compound & space group & case & theory & remark & result & experiment \\
\hline
3R graphite (C) & - & biaxial ε_∥ = -0.8%, (0001) plane & r²SCAN+rVV10 & - & minimum optical phonon frequency ω_min at the Γ point (imaginary modes negative) 876.4 1/cm & - \\
Ga6PAs3Sb2 & P3m1 & - & PET-OMat-S (machine-learned potential) & - & formation energy -0.24 eV atom⁻¹ & - \\
Ga1 Ir1 V6 & Pm-3 & - & r2SCAN & - & formation energy -0.41 eV atom⁻¹ & - \\
B5NAs4 & Imm2 & - & r2SCAN & without LO-TO splitting & top zone-centre optical mode 908 1/cm & - \\
AgZn2GaO4 & I-42m & - & MS1 & - & calculated minimum direct band gap 0.428 eV & - \\
Ge1 Si1 Ta2 Ti2 & P4mm & - & PBEsol & - & elastic stiffness coefficient c33 356.7 GPa; elastic stiffness coefficient c44 85.11 GPa; ν_VRH 0.309 & - \\
Pd1 Pt2 Sb2 & R-3m & +2% [1-100] uniaxial strain, lateral dimensions fixed & r2SCAN & - & average distance from each atom to its closest neighbor 2.664 Å; shortest Pd–X distance (X in the first shell) 2.791 Å; longest Pd–neighbour distance in the first coordination sphere 2.844 Å & - \\
RuAsO4 & I41md & - & PBEsol & - & average volume per atom 10.2 Å³ per atom & - \\
B2 RuAl & Pm-3m & -3.6% uniaxial strain along [001], other dimensions held & r2SCAN & - & basal-plane ρλ 5.673 10⁻¹⁶ Ω m²; ρ_0λ along c 5.056 10⁻¹⁶ Ω m²; energy difference ΔE with respect to the unstrained lattice 20.37 meV/atom; uniaxial tensile stress (negative in compression) -14.40 GPa & - \\
V4N2PAs & P-6m2 & - & MACE-MPA-0 (machine-learned potential) & - & bulk modulus 178 GPa & - \\
Ge1 I6 Na2 Sn1 & R3 & - & r2SCAN & - & bulk modulus 7 GPa & - \\
K1 Sc1 Te2 & R-3m & - & HSE06 & - & calculated electronic band gap 1.60 eV & - \\
In5As3Sb2 & I-4m2 & - & HSE06 & - & calculated minimum direct band gap 0.163 eV & InAs0.6Sb0.4 (random alloy without CuPt ordering, F-43m): band gap = 0.12 eV (film, 13 K, photoluminescence) \\
InAl2BN4 & P-42m & at 2.5 GPa & HSE06 & - & calculated minimum direct band gap 3.401 eV & - \\
CaAg2Ge2 & Fmmm & - & SevenNet-l3i5 (machine-learned potential) & - & average volume per atom 21.0 Å³ per atom & CaAg2Ge2 (I4/mmm): volume = 20.49 Å³/atom (diffraction) \\
Pt3 S4 Se2 Sn1 Te2 & P1 & - & r²SCAN+D3(BJ) & - & average distance from Sn to its 6 nearest neighbors 2.668 Å & - \\